Calculated properties

Crystal & Space group & observed & Theory & Result \\
\hline
InGaO$_{3}$ & C2/m & InGaO3 (P63/mmc): volume 11.42 Å³/atom (diffraction) & PET-OMAD-S (machine-learned potential) & cell volume per atom 11.6 Å3/atom \\
Mo$_{2}$TiWS$_{8}$ & P$\bar{6}$m2 & - & LDA (VWN) & DOS near E$_{F}$ (about ±0.4 eV) 0.145 states/eV per atom \\
dhcp copper & - & - & r2SCAN & DOS near E$_{F}$ (about ±0.2 eV) 0.299 states/eV per atom; average Fermi velocity 10.71 10⁵ m/s \\
AlGaInP$_{3}$ & Cm & - & PBE & electron effective mass m* 0.12 mₑ \\